Crystal  Space group  System  Functional  Remark  Result  experiment
triclinic Sn₄AlNaGe  P1, #1  -  r2SCAN+rVV10  -  volumetric mass density 4.81 g cm⁻³; energy above the convex hull of competing phases 48 meV atom⁻¹; cohesive energy 3.32 eV per atom  -
orthorhombic Be₈YbAs₂P₄  Immm, #71  -  r²SCAN  -  E_form -0.43 eV per atom  -
rhombohedral Ni₄O₅  R3̄m, #166  -  r2SCAN+U  -  volumetric mass density 6.28 g cm⁻³  -
double perovskite In₂MnNiO₆  -  -  r2SCAN+U  -  magnetic moment 0.50 μB/atom  -
Ni8O9  R-3m  temperature: 300  Boltzmann equation in PET-OMat, on a structure that the potential relaxed and DFT didn't  -  average phonon thermal conductivity at 300 K from Boltzmann transport with an ML potential 18.36 W/m-K; phonon thermal conductivity in the direction of highest conductivity at 300 K from Boltzmann transport calculations with an ML potential 18.41 W/m-K; phonon thermal conductivity κph in the direction where it is lowest, from the Boltzmann equation with an ML potential at 300 K 18.27 W/m-K; max/min LTC anisotropy at 300 K (MLIP-BTE) 1.01; mean lattice contribution to the thermal conductivity at 300 K with all elements monoisotopic (Boltzmann equation, machine-learnt potential) 18.81 W/m-K; MLIP-BTE average phonon linewidth normalized by frequency at 300 K 2.02 %  -
TlPbTiTaS6  P21/m  gap: HSE06, wavelength: 248, period: 100, width: 30, height: 150  an index that was given by hand  with an index that was given by hand  wire-grid polarizer extinction ratio at 248 nm 62.0 dB; wire grid polarizer transmission (248 nm) 41 %; Re(ñ) of the film at 248 nm 2.81; Im(ñ) of the film at 248 nm 1.60  -
CoMn2O3  Cmc21  -  r2SCAN+U  -  volumetric mass density 4.68 g cm⁻³  -
trigonal NdCs₃Sb₂O₆  P3̄m1, #164  -  HSE06  4f levels left out  theoretical minimum direct band gap 3.95 eV; theoretical energy gap including spin-orbit interaction 3.89 eV  -
(112) tetragonal Pt₂CaSi₂ surface  I4/mmm, #139  -  r²SCAN  -  surface energy 1.17 J m-2  -
orthorhombic Ba₂Si₅N₈  Pmn2₁, #31  -  r²SCAN  -  volumetric mass density 4.63 g cm⁻³; energy above the convex hull of competing phases -18 meV atom⁻¹; cohesive energy 5.75 eV per atom  -
tetragonal Sn₂TiO₆  P4₂/mnm, #136  -  HSE06  -  magnetic moment 0.00 μB/atom  -
rhombohedral tantalum hemicarbide (Ta₂C)  R3̄m, #166  (101̄4) face  r2SCAN+D4  -  surface energy 2.66 J m-2  -
trirutile zinc antimonate  -  -  HSE06  -  theoretical minimum direct band gap 2.77 eV; theoretical energy gap including spin-orbit interaction 2.77 eV  band gap 3.38 eV (tri-rutile, single crystal, optical absorption)
monoclinic LaPSe₃  P2₁/m, #11  -  r2SCANh  -  static k value 20.0  -
rhombohedral Sn₄Zn₄Ba₃KCs₃Te₁₇  R3m, #160  -  r2SCAN+rVV10  -  volume per atom 42.1 Å3/atom  -
TlBaLaSc2Se2S4  Cmmm  -  r²SCAN  -  magnetic moment 0.00 μB/atom  -